Task: estimate the PET-MAD-S 1.6+D3(BJ) (machine-learned potential) result for ZrCl4 (space group P2/c).
Answer: cell volume per atom 27.4 Å3/atom
When it is measured, the volume is 27.82 Å³/atom (diffraction).

Task: estimate the AM05 result for WAu (space group Pm-3m).
Answer: cell volume per atom 16.2 Å3/atom

Task: estimate the DFT (PBEsol) result for rock-salt ClRb (space group Fm3̄m).
Answer: cell volume per atom 35.0 Å3/atom
When it is measured, the volume is 35.60 Å³/atom (diffraction).

Task: estimate the MACE-MPA-0 (machine-learned potential) result for N₂OSiTi (space group Cm).
Answer: cell volume per atom 13.2 Å3/atom

Task: estimate the SevenNet-0 (machine-learned potential) result for hexagonal La2O3 (space group P-3m1).
Answer: cell volume per atom 16.6 Å3/atom
In experiments on La2O3 (Ia-3), the volume is 18.62 Å³/atom (diffraction).

Task: estimate the DFT-LDA result for CCo₃Ir (space group Pm3̄m) (remark: doubtful).
Answer: cell volume per atom 10.0 Å3/atom

Q: What does DFT (PBEsol) give for CHfN₂Zr₂ (space group P3̄m1)?
A: The cell volume per atom is 12.0 Å3/atom.

Q: What does SevenNet-l3i5 (machine-learned potential) give for Ir4Pt2CoNiSi8 (space group Cm)?
A: The cell volume per atom is 14.2 Å3/atom.

Task: estimate the r2SCAN meta-GGA result for ordered In₀.₄Ga₀.₆As (space group C2).
Answer: cell volume per atom 24.9 Å3/atom

Task: estimate the PW91 result for normal spinel O₄SnZn₂ (space group Fd3̄m).
Answer: cell volume per atom 12.0 Å3/atom

Task: estimate the DFT (PBEsol) result for Al₃NiPtRu (space group C2/m).
Answer: cell volume per atom 13.1 Å3/atom

Task: estimate the optB88-vdW result for AlCo (space group P4/mmm).
Answer: cell volume per atom 11.7 Å3/atom

Task: estimate the PBE+D3(BJ) result for S₂Se₂SnV (space group Pm).
Answer: cell volume per atom 21.3 Å3/atom

Q: What does DFT (PBEsol) give for AsGa₂N (space group P4̄m2)?
A: The cell volume per atom is 16.4 Å3/atom.

Q: What does DFT (PBEsol) give for LiBiHfTiO6 (space group R3)?
A: The cell volume per atom is 12.1 Å3/atom.

Task: estimate the SevenNet-l3i5 (machine-learned potential) result for ordered Hf₂Al₀.₇₅Ga₀.₂₅ (space group P422).
Answer: cell volume per atom 20.2 Å3/atom

Q: What does r2SCAN meta-GGA give for GeO₂ (space group P4₃2₁2)?
A: The cell volume per atom is 14.7 Å3/atom.
In the lab, GeO2 (P42/mnm) shows a volume of 9.20 Å³/atom (diffraction).

Q: What does r2SCAN meta-GGA give for Ag2PdO2 (space group Immm)?
A: The cell volume per atom is 13.6 Å3/atom.
Experimentally, Ag2PdO2 (Immm) has a volume of 13.56 Å³/atom (diffraction).

Q: What does DFT (PBE) give for Al₃Li (space group I4/mmm)?
A: The cell volume per atom is 16.4 Å3/atom.

Q: What does MACE-MPA-0 (machine-learned potential) give for Ge3C (space group P-4m2)?
A: The cell volume per atom is 16.7 Å3/atom.

Q: What does PET-OMAD-S (machine-learned potential) give for AlAsGaN (space group R3m)?
A: The cell volume per atom is 16.0 Å3/atom.

Q: What does DFT (PBEsol) give for AuNi₂Sn (space group Fm3̄m)?
A: The cell volume per atom is 14.2 Å3/atom.

Task: estimate the DFT (PBE) result for AgAu₂In₂Pd₅ (space group Pm).
Answer: cell volume per atom 17.5 Å3/atom

Task: estimate the DFT (PBEsol) result for alpha-Sn.
Answer: cell volume per atom 35.1 Å3/atom
In experiments on it, the volume is 34.19 Å³/atom (diffraction).

Task: estimate the PET-OMat-S (machine-learned potential) result for AlInNSb (space group P3m1).
Answer: cell volume per atom 22.2 Å3/atom

Q: What does SevenNet-0+D3(BJ) (machine-learned potential) give for O₁₂Sc₄Ti₂Zr (space group R3̄)?
A: The cell volume per atom is 11.3 Å3/atom.

Task: estimate the DFT (PBEsol) result for ordered Sn₀.₅Ge₀.₅Se₀.₅Te₀.₅ (space group Cm).
Answer: cell volume per atom 26.2 Å3/atom

Task: estimate the DFT (PBEsol) result for ordered Pb₂SnSe₂Te₀.₅S₀.₅ (space group Amm2).
Answer: cell volume per atom 28.3 Å3/atom

Task: estimate the PBE+D3 result for InTe (space group P6₃/mmc).
Answer: cell volume per atom 36.4 Å3/atom
In the lab, InTe (Fm-3m) shows a volume of 29.22 Å³/atom (diffraction).

Task: estimate the rigid-ion Morse (force field) result for GeO₈Zr₃ (space group I4̄2m).
Answer: cell volume per atom 11.1 Å3/atom
Measurements on it find a volume of 10.91 Å³/atom (diffraction).

Task: estimate the DFT (PBEsol) result for TiNbO4 (space group Cmmm).
Answer: cell volume per atom 11.0 Å3/atom

Q: What does DFT (PBE) give for L12 Ni₃Ti (space group Pm3̄m)?
A: The cell volume per atom is 11.7 Å3/atom.
When Ni3Ti (P63/mmc) is measured, the volume is 11.67 Å³/atom (diffraction).